| Formula | Symmetry | System | experiment | Theory | Remark | Result |
|---|---|---|---|---|---|---|
| TiW | Cmmm | -1.5% uniaxial strain along [010] | - | PBE | - | lowest optical phonon at the zone centre (negative if imaginary) 148.1 cm⁻¹ |
| cadmium chloride (CdCl2) | P-3m1 | - | - | PBE+D3(BJ) | - | energy relative to the R-3m structure 0.12 meV/atom |
| NaLiCu2Se2 | P4mm | +1.5% uniaxial strain along [001] | - | MACE-MPA-0 (machine-learned potential) | - | volume 18.6 Å³/atom |
| MoSeTe | - | ultrathin sheet, +2% biaxial strain in its plane | - | PBE | - | energy relative to the unstrained cell 9.615 meV/atom; mean in-plane stress, positive in tension 2.137 N/m |
| CdHgCa2S4 | P3m1 | - | - | PBE | - | volume 28.9 Å³/atom |
| CsSrFe4As4 | C2/m | - | - | PBEsol | - | net moment 0.17 μB/atom |
| TlO4I | F-43m | - | - | PBE | - | density 4.429 g/cm³; mean distance to the nearest neighbour 2.082 Å; lattice constant a 8.401 Å; mean distance from the I site to its 4 nearest neighbours 1.801 Å |
| rock-salt indium nitride | - | on the lattice of HfN | unstrained InN (P63mc): band gap = 0.7 eV (approximate) | PBE | - | calculated band gap 0.58 eV |
| Ti5Ge3 | P63/mcm | -2% biaxial strain in the (0001) plane | unstrained Ti5Ge3 (P63/mcm): volume = 16.06 Å³/atom (diffraction) | MACE-MPA-0 (machine-learned potential) | - | volume 15.8 Å³/atom |
| VWN2 | Pmn21 | +4.5% biaxial strain in the (001) plane | - | r²SCAN | - | density of states within about 0.2 eV of the Fermi level 0.617 states/eV per atom; energy relative to the unstrained cell 36.17 meV/atom; mean in-plane stress, positive in tension 11.46 GPa |
| boron phosphide (BP) | - | ultrathin sheet | - | PBE | - | lowest optical phonon at the zone centre (negative if imaginary) 298.6 cm⁻¹ |
| L12 Pd3Sn | Pm-3m | - | volume = 15.71 Å³/atom (diffraction) | PBE | - | volume 16.5 Å³/atom |
| Ga4NSb3 | Amm2 | - | - | PBE | - | volume 24.9 Å³/atom |
| MgPbO2 | - | sheet, +2% biaxial strain in its plane | - | PBEsol | doubtful | electron affinity 2.56 eV |
| VRuSi | P-62m | - | - | PET-OMat-S (machine-learned potential) | - | shear modulus (Hill average) 81.38 GPa; Young's modulus (Hill average) 215.7 GPa; elastic constant C11 334.7 GPa; elastic constant C12 149.1 GPa; elastic constant C13 163.7 GPa; elastic constant C33 244.7 GPa |
| SnSi4C5 | R3m | - | - | PBEsol | - | hole mass (harmonic mean over directions) 0.605 m_e |
| magnesium oxide (MgO) | Fm-3m | - | band gap = 7.77 eV (reflectance) | GW (G0W0@PBE) | - | calculated smallest direct gap 6.903 eV |
| tantalum dioxide (TaO2) | Pa-3 | - | - | LDA | - | bulk modulus 304 GPa |
| ScGe2SbTe5 | P3m1 | +0.75% shear strain between [11-20] and [0001] | - | rev-vdW-DF2 | - | hole mass (harmonic mean over directions) 0.128 m_e; energy relative to the unstrained cell 0.172 meV/atom; shear stress 0.248 GPa |
| Ge3Si3N8 | Cc | at 5 GPa | - | PBE | - | mean electron mass 0.39 m_e |
| AlSc2N3 | Immm | -0.5% uniaxial strain along [001] | - | PET-MAD-S 1.6 (machine-learned potential) | - | volume 10.3 Å³/atom |
| RbK3V2O6 | P63/mcm | - | - | PBE+U | - | lattice constant a 5.719 Å; lattice constant c 12.41 Å |
| Ga3PSb2 | Imm2 | - | - | PET-OMat-S (machine-learned potential) | - | volume 26.6 Å³/atom |
| ScSbSTe2 | - | ultrathin sheet | - | PBE | - | lowest optical phonon at the zone centre (negative if imaginary) 58.81 cm⁻¹ |
| K3Cu3As2 | R-3m | +3% biaxial strain in the (0001) plane | - | PBE | - | calculated smallest direct gap 1.257 eV |
| HfZrTi2Si4 | Pm | +1% biaxial strain in the (001) plane, other dimensions held | - | PBEsol | - | density of states within about 0.2 eV of the Fermi level 0.302 states/eV per atom |
| AgAsO2 | C2 | +1.5% uniaxial strain along [001] | - | PBEsol | without LO-TO splitting | top optical phonon 734 cm-1 |
| NbVW2Ge4Si4 | Pmmm | +4.5% shear strain between [010] and [100] | - | PET-OMat-S (machine-learned potential) | - | energy relative to the unstrained cell 6.621 meV/atom; shear stress 3.225 GPa |
| Na4Au2SbAs | Amm2 | -1.5% biaxial strain in the (100) plane | - | PET-OMAD-S (machine-learned potential) | - | energy relative to the unstrained cell 1.981 meV/atom; mean in-plane stress, positive in tension -0.908 GPa |
| HgMnS2 | R3m | - | - | LDA | not the ground state | net moment 1.24 μB/atom |
| aluminum nitride (AlN) | P63/mmc | - | AlN (wurtzite, P63mc): band gap = 6.2 eV (298 K) | revPBE+D3(BJ) | - | calculated band gap 5.03 eV |
| HfC2 | P6/mmm | - | - | rSCAN | - | volume 9.6 Å³/atom |